DFT results

## SrHfCu10 (#191)
LDA results
Hill shear modulus: 56.96 GPa
Young's modulus (Voigt–Reuss–Hill average): 151.4 GPa
C11: 222.1 GPa
C12: 108.4 GPa
C13: 106.5 GPa
C33: 246.1 GPa

## HfSi3O8 (#5), same cell size and shape as GeSi3O8
HSE06 results
calculated electronic band gap: 6.99 eV

## chromatite (calcium chromate)
PBEsol results
ΔHf: -2.45 eV per atom
experiment: formation enthalpy -2.382 eV/atom (298.15 K)

## Sc2TaVO8 (#82), biaxially strained by +3% in the (001) plane
r²SCAN results
remark: doubtful
effective mass of electrons: 4.06 m₀

## Ta3VC2 (#194)
revTPSS results
magnetic moment per atom: 0.28 μ_B/atom

## A15 Nb3Si (#223)
PBEsol results
ΔHf: -0.42 eV per atom

## Y2Sc2InN5 (#160), biaxially strained by -1.5% in the (11-20) plane
PBE results
direction-averaged hole mass mh (harmonic mean): 0.428 m₀
total energy per atom referenced to zero strain: 7.234 meV/atom
mean biaxial stress (tension positive): -5.858 GPa

## WMoS3Se (Cm), +3% biaxial strain in the (100) plane
PBE+D3(BJ) results
total energy per atom referenced to zero strain: 25.37 meV/atom
mean biaxial stress (tension positive): 7.404 GPa

## TaNbO5 (#10), ε_biax = +1.5% in the (001) plane, all other strains zero
PBEsol results
mean nearest-neighbour distance: 1.944 angstrom
distance from oxygen to the closest atom in its first coordination shell: 1.886 angstrom
longest O–neighbour distance in the first coordination sphere: 2.173 angstrom

## MnCo6Pt (P4/mmm)
PBE+rVV10L results
magnetic moment per atom: 1.27 μ_B/atom

## Cd2ZnS2Se (#44), ε_biax = -2.4% in the (010) plane, all other strains zero
Stillinger-Weber (force field) results
total energy per atom referenced to zero strain: 14.55 meV/atom
mean biaxial stress (tension positive): -4.170 GPa

## GeSi2O6 (#5), under uniaxial strain of -1.6% in the [001] direction
PBEsol results
longest Si–neighbour distance in the first coordination sphere: 1.641 angstrom
average strain perpendicular to the loading direction: 0.393 %

## Hf2CN (#6)
optB88-vdW results
N(E) within ~0.4 eV of EF: 0.223 states/eV per atom

## VTa2NbO8 (Cmm2), +2% biaxial strain in the (001) plane, other dimensions held
PBEsol results
magnetic moment per atom: 0.27 μ_B/atom

## Li2TaAsO6 (#146)
revTPSS results
calculated minimum direct energy gap: 3.501 eV

## silicon diselenide (#72)
r2SCAN+D3(BJ) results
effective mass of electrons: 0.67 m₀

## magnesium hafnate (#99)
PBE+D3(BJ) results
V/N: 13.8 Å³/atom

## rock-salt KCl (Fm-3m)
PBE+D3(BJ) results
V/N: 31.0 Å³/atom
experiment: volume 31.08 Å³/atom (298 K, diffraction)

## ordered Hf0.5Ti0.5CrN2 (#10)
PBEsol results
N(E) within ~0.2 eV of EF: 0.242 states/eV per atom
spin polarization P close to the Fermi level: -66.69 %
largest atomic spin magnetic moment: 2.234 Bohr magnetons

## In5AlN6 (R3)
HSE06@PBE results
calculated electronic band gap: 1.04 eV

## KY2CuS4 (#63)
r2SCANh results
calculated minimum direct energy gap: 1.904 eV

## AgSn (#166), same cell size and shape as AgAl
PBEsol results
mean nearest-neighbour distance: 2.769 angstrom
average nearest-neighbor distance at the 12-coordinate Sn site: 2.841 angstrom

## silicon carbide (#8)
AM05 results
N(E) within ~0.2 eV of EF: 0.172 states/eV per atom

## WGe2SiO8 (#35)
PET-OMAD-S (machine-learned potential) results
V/N: 9.7 Å³/atom